Formula & Space group & Case & experiment & Functional & Remark & Result \\
\hline
(11-20)-oriented K3Cl2I surface & P-3m1, #164 & 9.2 Å film & - & DFT-HSE06 & - & calculated direct gap E_g,dir 4.561 eV \\
EuAgP & P63/mmc & neutral Eu vacancy, 24-atom cell & - & DFT-PBEsol & - & mean outward NN displacement Δr around the defect -0.009 Å; maximum change in position of a host atom 0.132 Å \\
(100)-oriented In2AlPSb2 surface & I-4m2, #119 & 8.8 Å film & - & r²SCAN+D4 & - & ionization potential 4.90 eV \\
Ti2RhPtCu2Al2 & P-4m2, #115 & neutral vacancy on the Cu sublattice (site 1 of 2), 32-atom cell & - & DFT-r2SCAN & - & density of electronic states g(E) within roughly 0.4 eV on either side of the Fermi level 0.566 states/eV per atom \\
(0001)-oriented FeRh4Si2 surface & R-3m, #166 & 6.6 Å film & - & PBEsol+DMFT & - & highest long-lived on-site d-electron moment in the paramagnetic (PM) phase 2.821 Bohr magnetons; maximum instantaneous local moment of a d shell 2.992 Bohr magnetons \\
NaLiTe & Pnma, #62 & - & a = 7.74, b = 4.624, c = 8.406 Å (diffraction, on the paper's own axes) & DFT-HSE06 & - & unit cell dimension a 7.682 Å; b 4.577 Å; c 8.312 Å; density 3.580 g cm⁻³; average nearest-neighbour interatomic distance 2.918 Å; shortest interatomic distance 2.802 Å \\
ordered Cd0.6Hg0.4S0.4Te0.6 & Cm, #8 & - & - & PET-OMat-S (machine-learned potential) & - & cell volume per atom 32.2 Å³/atom \\
Na6CrFeSi2C2O14 & Pm, #6 & - & - & DFT-HSE06 & not the ground state & calculated VBM–CBM gap 3.35 eV \\
Ba4SrInGa5 & P-6m2, #187 & substitutional Si impurity at the Ga site (3-fold site), 1 in 20 & - & DFT-r2SCAN & - & unit cell dimension a 5.990 Å; c 10.88 Å; average distance from the dopant site to its 3 nearest neighbors 2.609 Å; atomic volume change ΔΩ/Ω_0 -0.544 % \\
ordered TaPtSe2.5Te1.5 & P3m1, #156 & substitutional P impurity at the Se site (site 5 of 5), 1 in 20 & - & SCAN+rVV10 & - & density of electronic states g(E) within roughly 0.4 eV on either side of the Fermi level 0.369 states/eV per atom \\
MoNi3 & P63/mmc & neutral Mo-on-Ni antisite, 24-atom cell & - & DFT-PBEsol & - & density of electronic states g(E) within roughly 0.4 eV on either side of the Fermi level 0.953 states/eV per atom \\
ordered Cd0.625Zn0.375S & P3m1, #156 & substitutional Ag impurity at the Cd site (site 2 of 5), 1 in 15 & - & optB88-vdW & doubtful: it includes the strain energy of another functional's geometry & substitution energy E_sub 1.91 eV \\
MnNiCl6 & P-31m, #162 & - & - & DFT (LDA) & - & largest atomic spin magnetic moment 2.651 Bohr magnetons \\
(110)-oriented NiCu2Al3 surface & P4/mmm, #123 & 10.4 Å film & - & DFT-HSE06 & doubtful & density of electronic states g(E) within roughly 0.2 eV on either side of the Fermi level 0.233 states/eV per atom \\
Hf2Ni2GaBi & I-42d & (100) surface, 8.5 Å film & - & optB86b-vdW & - & WF 4.15 eV \\
HfNb5C4 & P-1, #2 & neutral Nb interstitial, 30-atom cell & - & DFT-r2SCAN & - & maximum change in position of a host atom 1.052 Å \\